Computed values

When MgHfN2 (space group P3m1) is calculated with r²SCAN (remark: without LO-TO splitting), the highest phonon wavenumber at q = 0 (without LO–TO splitting) is 692 cm⁻¹.
We ran r²SCAN on SrMgPd2Zn2 (space group P-3m1) (remark: without LO-TO splitting) and found that its highest phonon wavenumber at q = 0 (without LO–TO splitting) is 241 cm⁻¹.
We ran PET-OMAD-S (machine-learned potential) on Sr6HfO8 (space group Fm-3m) (remark: without LO-TO splitting) and found that its highest phonon wavenumber at q = 0 (without LO–TO splitting) is 567 cm⁻¹.
When matlockite PbFCl is calculated with PBEsol (remark: without LO-TO splitting), the highest phonon wavenumber at q = 0 (without LO–TO splitting) is 287 cm⁻¹.
We ran PET-MAD-S 1.6+D3(BJ) (machine-learned potential) on Ca2V2O7 (space group C2/m) (remark: without LO-TO splitting) and found that its highest phonon wavenumber at q = 0 (without LO–TO splitting) is 915 cm⁻¹.
When A7 Sb is calculated with PET-OMAD-S (machine-learned potential) (remark: without LO-TO splitting), the highest phonon wavenumber at q = 0 (without LO–TO splitting) is 135 cm⁻¹. In the lab, Sb (R-3m) shows a highest zone-centre phonon of 155.8 cm⁻¹ (single crystal, 7 K, femtosecond pump-probe reflectivity).
When Hf3SSe2Te3 (space group P3m1) (-1.5% biaxial strain in the (0001) plane) is calculated with r2SCAN+D3(BJ) (remark: without LO-TO splitting), the highest phonon wavenumber at q = 0 (without LO–TO splitting) is 291 cm⁻¹.
When PbCdSn2Se4 (space group C2/m) ((010)-plane biaxial strain: +1.5%) is calculated with PET-OMat-S (machine-learned potential) (remark: without LO-TO splitting), the highest phonon wavenumber at q = 0 (without LO–TO splitting) is 141 cm⁻¹.
When TiZn2Al (space group P4/mmm) is calculated with HISS+SOC (remark: without LO-TO splitting), the highest phonon wavenumber at q = 0 (without LO–TO splitting) is 358 cm⁻¹.
We ran PET-OMAD-S (machine-learned potential) on Cd2Mg2STe3 (space group Pmm2) (remark: without LO-TO splitting) and found that its highest phonon wavenumber at q = 0 (without LO–TO splitting) is 301 cm⁻¹.
We ran r²SCAN on Ir4Ni (space group R-3m) (-2% biaxial strain in the (0001) plane) (remark: without LO-TO splitting) and found that its highest phonon wavenumber at q = 0 (without LO–TO splitting) is 262 cm⁻¹.
We ran PET-OMat-S (machine-learned potential) on SiC (space group C2/m) (-1.2% [100] uniaxial strain) (remark: without LO-TO splitting) and found that its highest phonon wavenumber at q = 0 (without LO–TO splitting) is 959 cm⁻¹. In experiments on unstrained SiC (3-layer polytype, F-43m), the highest zone-centre phonon is 795 cm⁻¹ (Raman).